Calculated properties

ZrWTi2C4 [R-3m], (11-20) surface, 6.2 Å film by r2SCAN+rVV10 => work function 3.66 eV
rhombohedral graphite (C) [R-3m], sheet, 5 layers by r2SCAN+rVV10 (remark: doubtful) => work function 4.37 eV; vs experiment: C (P63/mmc): work function 4.8 eV (film, 7 layers, Kelvin probe force microscopy in ultra-high vacuum)
AsBi2Ga3 [Imm2], (010) face, d_slab = 19.4 Å by PBE+D4 => work function 4.09 eV
MoReS2Se2 [Cm], isolated sheet, 1 ML by PBE+D3(BJ) => work function 4.31 eV